Calculated properties

- rhombohedral silver arsenate (Ag3AsO4) in R3c, gold-on-silver substitution, 1-in-12 replacement: PBEsol lattice constant a 8.833 Å, lattice constant c 10.30 Å, change in volume per atom 0.852 %
- CoNi3Al2 in P4mm, Si substituting for Al (next to 4 Co and 4 Ni), 1 in 8: PBEsol lattice constant a 2.775 Å, lattice constant c 8.619 Å, mean distance from the doped site to its 8 nearest neighbours 2.347 Å, change in volume per atom -1.074 %
- tetragonal Ag2GaSnSe4 in I-4: r2SCAN lattice constant a 6.085 Å, lattice constant c 11.87 Å
- hexagonal RbKSc2S4 in P-6m2: r2SCAN lattice constant a 3.835 Å, lattice constant c 14.86 Å
- orthorhombic Ba3Sr4O7 in Immm: HSE06 lattice constant a 3.758 Å, lattice constant b 5.328 Å, lattice constant c 26.42 Å
- NaPb2O6I in P21/c, F substituting for O (site 3 of 3), 1 in 24: HSE06 lattice constant a 6.091 Å, lattice constant b 5.766 Å, lattice constant c 10.23 Å, change in volume per atom 2.265 %
- tetragonal Sr2Pt4Ga3Sn in P-4m2: r2SCAN lattice constant a 4.477 Å, lattice constant c 10.28 Å
- Cs2NiAs2 in C2/c, P substituting for As, 1 in 12: HSE06 lattice constant a 7.222 Å, lattice constant b 14.70 Å, lattice constant c 6.143 Å, mean distance from the doped site to its 3 nearest neighbours 2.251 Å, change in volume per atom -0.511 %
- baryte (barium sulfate): HSE06 lattice constant a 8.911 Å, lattice constant b 5.507 Å, lattice constant c 7.200 Å, density 4.388 g/cm³, mean distance to the nearest neighbour 1.690 Å, shortest distance between two atoms 1.461 Å; vs measured: a = 8.881, b = 5.454, c = 7.157 Å (293 K, diffraction, on the paper's own axes), density 4.499 g/cm³ (barite, listed as specific gravity)
- cubic NbMo3 in Fm-3m: r2SCAN lattice constant a 6.368 Å
- gamma-nickel orthosilicate, niobium-on-silicon substitution, 1-in-4 replacement: r2SCAN lattice constant a 8.161 Å, mean distance from the doped site to its 4 nearest neighbours 1.888 Å, change in volume per atom 4.514 %
- hexagonal Ti4InN2S in P-6m2: r2SCAN lattice constant a 3.133 Å, lattice constant c 12.47 Å
- cubic TaWCr4 in F-43m: r2SCAN lattice constant a 6.829 Å
- orthorhombic WAlO4 in Cmmm, indium-on-tungsten substitution, 1-in-4 replacement: r2SCAN lattice constant a 6.355 Å, lattice constant b 6.545 Å, lattice constant c 2.965 Å, mean distance from the doped site to its 6 nearest neighbours 2.125 Å, change in volume per atom 3.435 %
- tetragonal Hf4Mn in I4/m: r2SCAN lattice constant a 7.805 Å, lattice constant c 3.231 Å
- chalcopyrite cadmium tin arsenide, copper-on-cadmium substitution, 1-in-8 replacement: r2SCAN lattice constant a 6.071 Å, lattice constant c 12.06 Å, mean distance from the doped site to its 4 nearest neighbours 2.412 Å, change in volume per atom -2.282 %
- Heusler MnCo2Si in Fm-3m, gold-on-silicon substitution, 1-in-8 replacement: r2SCAN lattice constant a 5.634 Å, mean distance from the doped site to its 8 nearest neighbours 2.520 Å, change in volume per atom 2.667 %
- triclinic Na3Fe3Se6H2O22 in P1, closely spaced impurity pair: PBEsol lattice constant a 8.327 Å, lattice constant b 8.857 Å, lattice constant c 9.165 Å, shortest distance between the two H atoms 3.215 Å
- trigonal TiNiAl2 in P3m1: r2SCAN lattice constant a 2.800 Å, lattice constant c 8.485 Å
- hexagonal Fe11Co in P-6m2, gallium-on-iron substitution (site 1 of 6), 2.27% Ga doping: PBEsol (remark: doubtful: the cells may be in different spin or electronic states, so their differences needn't come from the stated change) lattice constant a 2.439 Å, lattice constant c 23.36 Å, mean distance from the doped site to its 12 nearest neighbours 2.464 Å, change in volume per atom 2.123 %
- monoclinic Sr2SiCN4 in C2/m, antimony-on-silicon substitution, 1-in-4 replacement: r2SCAN lattice constant a 11.41 Å, lattice constant b 4.026 Å, lattice constant c 6.705 Å, mean distance from the doped site to its 2 nearest neighbours 1.899 Å, change in volume per atom 0.791 %
- monoclinic titanium trisulfide (TiS3) in P2_1/m, iridium-on-sulfur substitution (site 2 of 3), 1-in-24 replacement: r2SCAN+D3(BJ) lattice constant a 4.896 Å, lattice constant b 3.397 Å, lattice constant c 8.684 Å, mean distance from the doped site to its nearest neighbour 2.230 Å, change in volume per atom -2.160 %
- Ge2Si2C in Imm2, Al substituting for Si (site 1 of 4), 1 in 20: r2SCAN lattice constant a 3.586 Å, lattice constant b 3.636 Å, lattice constant c 26.12 Å, mean distance from the doped site to its 4 nearest neighbours 2.365 Å, change in volume per atom 0.345 %
- orthorhombic In8PAs6Sb in Fmm2, germanium-on-indium substitution (next to 2 As, 1 P and 1 Sb), 1-in-16 replacement: r2SCAN lattice constant a 8.726 Å, lattice constant b 17.29 Å, lattice constant c 12.21 Å, mean distance from the doped site to its 4 nearest neighbours 2.538 Å, change in volume per atom -0.332 %